First-principles data

Zr6CO2, (10-10) film, about 15 Å thick (on the ordered crystal's own axes), with S for the outermost O | HSEsol | theoretical E_g 0.00 eV
tetragonal CdHgS2 [P4/mmm] | GGA-PBEsol | theoretical E_g 0.00 eV
MgHf2Ti3Ni6 [Immm] | r2SCAN meta-GGA | theoretical E_g 0.00 eV
orthorhombic Ga2Al3As3Sb2 [Imm2], (100) surface, 8.3 Å thick layer | HSE06 hybrid DFT | theoretical E_g 1.27 eV
Mg2ZnO3 [Cmmm], (010) surface, 19.1 Å film | HSE06 hybrid DFT | theoretical E_g 3.23 eV
B31 RhGe | WC | theoretical E_g 0.00 eV [observed: band gap 0 eV (a metal, no gap)]
MgCdAgInS4 [Cm] | PBEsol+D3(BJ) | theoretical E_g 0.30 eV
trigonal Hf6CN2 [P-31m] | rev-vdW-DF2 | theoretical E_g 0.00 eV